First-principles data

Within r²SCAN, a (101)-oriented Hg2S4Si surface (I-42m, #121) (film thickness 15.1 Å) is found to have a VBM depth below vacuum of 6.4 eV.

a (010)-oriented CdCsLiO2 surface (P-1, #2) (film thickness 16.9 Å) was studied in HSEsol, where its VBM depth below vacuum equals 4.4 eV.

Within GGA-PBEsol, the (100) surface of RaAgSF (P4/nmm) (6.4 Å film) is found to have a VBM depth below vacuum of 3.7 eV.

Within r²SCAN, a (010)-oriented O2Ta surface (P21/c, #14) (film thickness 4.8 Å) is found to have a VBM depth below vacuum of 4.9 eV.

A nanosheet of MnO8Pt3 was studied in r²SCAN, where its VBM depth below vacuum equals 7.5 eV.

The (110) surface of ZnO2 (Pa-3) (8.6 Å film) was studied in GGA-PBEsol, where its VBM depth below vacuum equals 5.4 eV.

a (100)-oriented BiCaLi surface (Pnma, #62) (film thickness 7.7 Å) was studied in HSE, where its VBM depth below vacuum equals 3.9 eV.

a (110)-oriented zinc-blende TeZn surface (film thickness 8.6 Å) was studied in DFT-LDA, where its VBM depth below vacuum equals 5.3 eV. As measured, it has an ionisation energy of 5.76 eV ((110) face).

Within HSE06@PBE, a nanosheet of S3SeSn2 (Cm, #8) (1 ML) (remark: doubtful) is found to have a VBM depth below vacuum of 7.0 eV.

Within HISS, a (010)-oriented Ge3Sn2Te5 surface (Cm, #8) (film thickness 6.4 Å) is found to have a VBM depth below vacuum of 4.8 eV.

a (0001)-oriented Mg3O8V2 surface (R-3m, #166) (film thickness 13.7 Å) was studied in HSE, where its VBM depth below vacuum equals 7.9 eV.

a (111)-oriented Ca2H6Ru surface (Fm-3m, #225) (film thickness 12.3 Å) was studied in r2SCAN+D3(BJ)-ATM, where its VBM depth below vacuum equals 4.1 eV.

A nanosheet of PS2SeZn (C2/m, #12) (1 ML) was studied in r2SCAN+D4, where its VBM depth below vacuum equals 6.1 eV.

A nanosheet of CdI2-type Br2Co (1 ML) was studied in LDA+U, where its VBM depth below vacuum equals 6.8 eV.

Within GAM, the (100) surface of K2CaBr4 (C2/m) (12.2 Å film) is found to have a VBM depth below vacuum of 6.0 eV.

Within r2SCAN+rVV10, a nanosheet of Ga3InSe4 (remark: doubtful) is found to have a VBM depth below vacuum of 6.2 eV.